monoclinic ordered HfSnS2.5Se1.5 (No. 6), with the lattice vectors of Hf2Ti2S5Se3 | HSE06+D3 | computed energy band gap: 0.57 eV
ZnTe (R3m) | PET-OMat-S (machine-learned potential) | cell volume per atom: 29.6 Å³/atom; vs experimental value: ZnTe (F-43m): volume 28.22 Å³/atom (diffraction)
trigonal Ru3Zn2Sn (No. 164) | PBEsol | cell volume per atom: 14.3 Å³/atom
Ba4CuAgSb2O8 (I4/mmm) | r2SCAN | cell volume per atom: 18.6 Å³/atom
monoclinic PbCd2ZnSe4 (No. 8), (010) plane strained biaxially by -0.8% | r2SCAN | cell volume per atom: 28.7 Å³/atom
hexagonal LiCaBi (No. 194) | SCAN0 (remark: doubtful: the step to a band edge, which was taken from another method's bands, may not hold here) | computed energy band gap: 1.17 eV
Hg5Se4Te (P3m1), -0.5% uniaxial strain along [0001] | HSE06 | computed energy band gap: 0.00 eV
tetragonal ZrTaNbSb (No. 139) | PBEsol+SOC | computed energy band gap: 0.00 eV